Computed values

In experiments on OS6Sn2Sr2Zn (P-421m), the band gap is 3.52 eV (tetragonal). According to rVV10, OS6Sn2Sr2Zn [P-421m] has a theoretical electronic band gap of 1.7 eV.
In the lab, Be2C (Fm-3m) shows a cohesive energy of 5.12 eV per atom (cubic, atomization energy from thermochemical data at 298 K). According to DFT (r2SCAN), antifluorite Be2C has a cohesive energy E_coh of 5.36 eV atom⁻¹.
In the lab, Br2Pb (Pnma) shows a band gap of 4.1 eV (8 K, two-photon excitation spectroscopy). At the PBE0 level, cotunnite-type Br2Pb shows a theoretical smallest direct band-gap energy E_g,dir of 4.79 eV.
According to vdW-DF3-opt2, intermetallic LaAl [Cmcm] has a unit-cell edge length a of 9.411 Å, a b of 7.716 Å and a lattice constant c of 5.707 Å.
According to r2SCAN+D4, jeppeite (K2Ti6O13) [C2/m] has a formation enthalpy of -3.2 eV atom⁻¹.
At the TASK level, the strontium tin selenide Sr2SnSe5 [P21212] (on the r2SCAN+rVV10 structure) shows a theoretical electronic band gap of 1.7 eV.
Measurements on RhSi (P213) find a formation enthalpy of -122.17 kJ/mol. According to PET-MAD (a learned potential that was trained on r2SCAN), at its own relaxed structure and not DFT's, the rhodium silicide RhSi [P21/c] has a formation enthalpy of -0.8 eV atom⁻¹.
When Hf (P63/mmc) is measured, the bulk modulus is 109 GPa. At the optB88-vdW level, hcp Hf [P63/mmc] shows a compression modulus of 113 GPa.
At the DFT (PBEsol) level, chalcopyrite As2CdSi [I-42d] (on the r2SCAN structure) (remark: on the structure from r²SCAN, of the electrons alone, at long wavelengths) shows a refractive index of 3.74 and a linear birefringence of 0.0173.
When O4SiZr (I41/amd) is measured, the electronic permittivity is 3.84 (zircon, above 10^12 Hz). At the r2SCAN0 level, O4SiZr [I41/amd] shows an ε_∞ of 3.52.
According to PBE0, L21 Fe2SnV has a local spin moment on Fe of 2.72 Bohr magnetons and a local spin moment on V of 0.02 Bohr magnetons.
According to LAK, the barium strontium titanium oxide BaSrTi2O6 [Fm-3m] has an atomic volume of 13 Å^3/atom.